crystal  space group  functional  lattice constant a [Å]  lattice constant c [Å]  experiment
CdSb2O6  P-31m  r2SCAN meta-GGA  5.264  4.836  a = 5.24, c = 4.803 Å (powder XRD)